First-principles data

Compound; Symmetry; System; Functional; Remark; Result; expt.
tetragonal AgNiPtZn; I-4m2; -; HSE12; -; "density of states within about 0.2 eV of the Fermi energy 0.324 states/eV per atom; mean magnitude of the group velocity on the Fermi surface 9.528 10⁵ m/s"; -
TaNb2Mo5; I4/mmm; -1.5% biaxial strain in the (001) plane; LDA; -; average volume per atom 15.4 Å³/atom; -
monoclinic Mo2S2SeTe; Cm; -2% biaxial strain in the (100) plane; rVV10; -; calculated minimum direct band gap 1.150 eV; -
orthorhombic BePb2SSe2; Imm2; -; LDA; -; calculated VBM–CBM gap 0.00 eV; -
CuYTe2; I-42d; -; SCAN+rVV10; doubtful: it includes the strain energy of another functional's geometry; E_form -0.75 eV per atom; -
tetragonal nickel oxide; P4_2/mmc; -; r2SCAN+rVV10; -; calculated VBM–CBM gap 0.00 eV; NiO (rocksalt (cubic), Fm-3m): band gap 4.3 eV
orthorhombic In5NP4; Imm2; -; r2SCAN; without LO-TO splitting; highest-frequency Γ mode without LO–TO splitting 506 cm^-1; -
hexagonal GeRh2; P-62m; on the lattice of Pd2Ge; HISS; -; density of states within about 0.2 eV of the Fermi energy 0.725 states/eV per atom; -
rock-salt sodium chloride; Fm-3m; +0.8% biaxial strain in the (110) plane; LDA; -; calculated minimum direct band gap 5.112 eV; unstrained NaCl (NaCl structure, Fm-3m): band gap 8.5 eV (approximate value)
cubic perovskite CsCaCl3; Pm-3m; -; BEEF-vdW; -; average volume per atom 33.6 Å³/atom; -
SrVNiAs2; I-4m2; -; MACE-MPA-0 (machine-learned potential); -; bulk modulus 60 GPa; -
rhombohedral Br6SrTh; R-3; +2% biaxial strain in the (0001) plane, other dimensions held; SCAN; -; calculated minimum direct band gap 4.444 eV; -
tetragonal CuNiSb; P4/nmm; -; PBEsol; without LO-TO splitting; highest-frequency Γ mode without LO–TO splitting 231 cm^-1; -
zircon-type lanthanum vanadate; -; +2% uniaxial strain along [001]; PBEsol; -; "energy relative to the unstrained structure 4.136 meV per atom; σ_uniaxial (tensile > 0) 4.460 GPa"; -
wolframite-type GaTaO4; P2/c; -1% uniaxial strain along [100]; r2SCAN; -; calculated minimum direct band gap 4.265 eV; -
tetragonal AlBaGa2Zn; I-4m2; +2% uniaxial strain along [001], other dimensions held; PBEsol; without LO-TO splitting; highest-frequency Γ mode without LO–TO splitting 244 cm^-1; -
tetragonal BaGePtZn2; I4mm; -; PET-OMat-S (machine-learned potential); -; E_form -0.51 eV per atom; -
monoclinic bismuth tellurobromide; P2_1/m; -; rVV10; -; calculated VBM–CBM gap 1.07 eV; BiTeBr (CdI2 type): band gap 0.6 eV (approximate)
Ba2MnH7; Cm; -; PET-OMat-S+D3(BJ) (machine-learned potential); -; lowest zone-centre optic mode frequency (negative when imaginary) 50.90 cm^-1; -
orthorhombic AlCSc3; Cmmm; on the lattice of Sc3AlO; optB86b-vdW; -; density of states within about 0.2 eV of the Fermi energy 0.635 states/eV per atom; -
orthorhombic Al3As2GaP2; Pmm2; -; r2SCAN; -; calculated VBM–CBM gap 1.79 eV; -
orthorhombic Al3BaMg; F222; -; r2SCAN+D3(BJ)-ATM; -; density of states within about 0.4 eV of the Fermi energy 0.344 states/eV per atom; -
trigonal C3Mo2Nb3Ti; P3m1; -; HSE06; -; calculated VBM–CBM gap 0.00 eV; -
B2 CuPd; -; at 12 GPa; PBEsol; without LO-TO splitting; highest-frequency Γ mode without LO–TO splitting 251 cm^-1; -